Simulation summary

Q: What does GGA-PBE give for Fe2(PO4)F3 (Ima2)?
A: The magnetic moment is 0.00 μB per atom.

Q: What does HSE give for RbAsF6 (rubidium hexafluoroarsenate) (No. 148)?
A: The calculated VBM–CBM gap is 8.34 eV.

Q: What does r²SCAN give for Y3Ni2Ge3Si (No. 8)?
A: The density is 6.28 g/cm³, the decomposition energy (negative if stable) is 41 meV/atom, the E_coh per atom is 5.05 eV per atom and the Fermi-level density of states is 0.44 per eV per atom.

Q: What does r²SCAN+rVV10 give for PbI2 (lead(II) iodide) (No. 227)?
A: The V/N is 43.0 Å3/atom.
As measured, PbI2 (R-3m) has a volume of 41.84 Å³/atom (diffraction).